r2SCAN+SOC run on monoclinic hafnium tantalum selenide (HfTaSe4) in C2/m, monoclinic, nanosheet, N = 4 layers finished: vacuum work function = 4.90 eV
SevenNet-0 (machine-learned potential) run on TiNbGe2Si2 in C2 finished: volume per atom = 15.5 Å³ per atom
DFT-PBE run on monoclinic GeSi5Ta3 in C2, monoclinic, (001) surface plane, film 6.6 angstroms in thickness finished: DOS within ~0.2 eV of EF = 0.772 states/eV per atom
DFT-PBE run on rhombohedral titanium iron oxide (TiFeO3) in R32, rhombohedral finished: volume per atom = 10.5 Å³ per atom [experiment: TiFeO3 (R-3): volume = 10.53 Å³/atom (diffraction)]